Calculated properties

According to r2SCAN, Pd8Pb3Si (P-6m2) (at 12 GPa) has a ΔV/V of -7.546 %.

At the PET-OMAD-S (machine-learned potential) level, Li$_{2}$Mg$_{3}$As$_{2}$S (No. 123) shows a V/N of 17.7 Å3/atom.

Experiment gives ZnS (β (cubic)) a band gap of 3.6 eV (direct). According to PBEsol, ZnS (No. 186) has a theoretical band gap of 2.09 eV.

According to PBE, MnRu$_{3}$ (No. 65) has a density of states N(E) averaged over approximately E$_{F}$ ± 0.2 eV of 1.616 states/eV per atom, a mean Fermi speed of 3.181 10⁵ m/s, an electron spin polarization in an energy window around E$_{F}$ of 11.33 % and a maximum local spin moment of 2.788 μ_B.

In the lab, PbTe (Fm-3m) shows a smallest direct gap of 0.32 eV (rocksalt, 300 K). At the GW (G0W0@LDA) level, rock-salt PbTe (Fm-3m) shows a theoretical direct band gap of 0.905 eV.

Experiment gives TiC (Fm-3m) a shear modulus of 188 GPa (isotropic average), a Young's modulus of 450 GPa (fibre), a C11 of 514.5 GPa, a C12 of 113 GPa (NaCl structure) and a C44 of 178 GPa (single crystal, 298 K). At the LDA level, cubic TiC shows a density of states N(E) averaged over approximately E$_{F}$ ± 0.2 eV of 0.150 states/eV per atom, a G$_{H}$ of 195.8 GPa, a Hill-averaged Young's modulus of 476.5 GPa, an elastic tensor component C$_{11}$ of 587.4 GPa, an elastic tensor component C$_{12}$ of 127.1 GPa and an elastic tensor component C$_{44}$ of 175.7 GPa.

At the PBEsol level, Zr$_{4}$InAlN$_{2}$ (No. 187) ((0001) plane strained biaxially by -1%) shows a V/N of 16.4 Å3/atom.

At the PBEsol level, Ce$_{2}$NAs (No. 156) shows a total magnetic moment per atom of 0.50 μB per atom.

In experiments on ZrTe2 (CdI2 type, P-3m1) at ambient pressure, a = 3.952 Å. In experiments on ZrTe2 (P-3m1) at ambient pressure, the density is 6.38 g/cm³. At the PBE+D3(BJ) level, ZrTe$_{2}$ (No. 164) (pressure: 6 GPa) shows an a of 3.714 Å, a unit-cell edge length c of 6.320 Å, a ρ$_{calc}$ of 7.618 g cm⁻³, a ⟨d$_{NN}$⟩ of 2.837 Å, a smallest first-neighbour distance of zirconium of 2.837 Å and a longest Zr–neighbour distance in the first coordination sphere of 2.837 Å.

According to PBE, LiRuN (No. 186) ((0001) plane strained biaxially by +1.6%) has a softest optical mode frequency at q = 0 (negative if unstable) of 50.94 cm⁻¹.

In experiments on GaP (F-43m), the volume is 20.24 Å³/atom (diffraction). According to PBEsol, zinc-blende GaP (F-43m) has a V/N of 20.6 Å3/atom.

According to PBEsol, a sheet of WReSSe$_{3}$ (remark: doubtful) has a WF of 4.12 eV.

At the PBEsol level, Eu$_{3}$In$_{2}$O$_{5}$F$_{2}$ (No. 139) shows a maximum local spin moment of 6.886 μ_B.

According to r2SCAN, Hf$_{2}$Zr$_{3}$NbN$_{6}$ (No. 156) (under +3.6% shear between [1-100] and [0001]) has a density of states N(E) averaged over approximately E$_{F}$ ± 0.4 eV of 0.270 states/eV per atom.

At the PBE level, GaIn2Sb3 (P3m1) shows a V/N of 34.0 Å3/atom.

According to PBEsol, Ba$_{3}$B$_{2}$As$_{4}$ (No. 19) has an average electron effective mass of 0.70 m₀.

When ZnO (P63mc) is measured, the hole mass is 0.59 m_e (wurtzite). At the PBE+D3(BJ) level, ZnO shows an orientationally averaged effective hole mass (harmonic average) of 0.427 m₀.

At the PBE+D2 level, CaMn$_{2}$Te$_{3}$ (No. 164) (remark: not the ground state) shows a total magnetic moment per atom of 1.60 μB per atom.

According to PBEsol, LiBiTiSnO$_{6}$ (No. 146) has an orientationally averaged effective hole mass (harmonic average) of 2.231 m₀.

At the PBE level, CuAu-ordered GaAlN$_{2}$ (No. 115) (remark: without LO-TO splitting) shows a highest-frequency Γ mode without LO–TO splitting of 671 cm⁻¹.

At the LDA level, Ca$_{3}$Pb (No. 221) (remark: doubtful: the average over energy may be far from the value at the Fermi level itself, and can even change the other way) shows a density of states N(E) averaged over approximately E$_{F}$ ± 0.2 eV of 0.486 states/eV per atom and a mean Fermi speed of 2.277 10⁵ m/s.

At the r²SCAN+rVV10 level, ScZnInO4 (R3m) (-2.4% uniaxial strain along [11-20]) shows a theoretical direct band gap of 2.267 eV.

In experiments on unstrained InGaO3 (β-Ga2O3 type, C2/m), the band gap is 3.3 eV (approximate). According to HSEsol, InGaO$_{3}$ (No. 8) (uniaxial strain ∥ [010]: +2%, transverse dimensions constant) has a theoretical band gap of 2.64 eV.

According to PBE, MgZnO$_{2}$ (No. 115) ((100) plane strained biaxially by +2.4%) has a softest optical mode frequency at q = 0 (negative if unstable) of 174.8 cm⁻¹.